First-principles data

As measured, unstrained FeSi2 (beta (orthorhombic), Cmce) has a band gap of 0.81 eV (single crystal, 70 K, optical transmission). Within HSEsol, linzhiite (iron disilicide) (uniaxially strained by +1% along [001]) is found to have a calculated band gap of 0.00 eV.
WNbTa₂Ge₂Si₆ [#107] was studied in GGA-PBEsol, where its cell volume per atom equals 14.5 Å³/atom.